crystal  space group  system  observed  method  remark  result
hexagonal NPV2  P63/mmc, no. 194  -  -  DFT-r2SCAN  -  mass per unit volume 5.592 g/cm^3; avg. NN distance rNN 2.135 Å; lattice parameter a 3.040 Å; lattice parameter c 10.89 Å; average P-site bond length (6 nearest neighbors) 2.442 Å
tetragonal MgPt5  P4/mmm, no. 123  -  -  EAM (force field)  -  bulk elastic modulus 166 GPa
orthorhombic CdTe2Zn  Pmm2, no. 25  -  -  r²SCAN+rVV10  -  computed bandgap energy 1.39 eV
orthorhombic Pd2Ta  Immm, no. 71  +2.4% isotropic strain within the (001) plane  -  optPBE-vdW  doubtful: the average over energy may be far from the value at the Fermi level itself, and can even change the other way  electronic DOS in a window of about ±0.2 eV centered on the Fermi energy 0.635 states/eV per atom
Al2In2AsBi3  Pmm2  -  -  PBEsol+D3(BJ)  doubtful: it includes the strain energy of another functional's geometry  formation enthalpy 0.10 eV per atom
cubic K2O6RuTi  Fm-3m, no. 225  -  -  SevenNet-0 (machine-learned potential)  -  formation enthalpy -1.82 eV per atom
orthorhombic CsKS2  Imm2, no. 44  -  -  rMS-RPBEl  -  cell volume per atom 43.1 Å3/atom
orthorhombic AlPt  Pmma, no. 51  -  AlPt (P213): band gap = 0 eV (a metal, no gap)  rev-vdW-DF2  -  computed bandgap energy 0.00 eV
tetragonal Li2O4PTl  I-42m, no. 121  -  -  GAM  doubtful  direction-averaged hole mass mh (harmonic mean) 0.938 mₑ
orthorhombic Al2O5Zr  Cmcm, no. 63  -  -  MACE-MPA-0 (machine-learned potential)  -  formation enthalpy -3.24 eV per atom
tetragonal CdKNaTe2  I-4m2, no. 119  -  -  DFT-PBEsol  -  direction-averaged hole mass mh (harmonic mean) 0.410 mₑ; GH 4.91 GPa; Young's modulus (Voigt–Reuss–Hill average) 13.57 GPa; C11 39.42 GPa; C12 9.59 GPa
Al6TeO12  R-3  -  -  DFT-HSE06  without LO-TO splitting  highest optical phonon frequency at Γ 829 cm⁻¹
tetragonal KScTe2  P-421m, no. 113  -  -  DFT-r2SCAN  -  cell volume per atom 34.5 Å3/atom
tetragonal CaO4Se  I-4, no. 82  -  -  DFT-PBEsol  -  bulk elastic modulus 5 GPa
orthorhombic Al4InSb5  Imm2, no. 44  -  -  rev-vdW-DF2  doubtful: it includes the strain energy of another functional's geometry  formation enthalpy -0.14 eV per atom
triclinic AsMg2P7  P1, no. 1  -  -  DFT-HSE06  -  computed bandgap energy 0.99 eV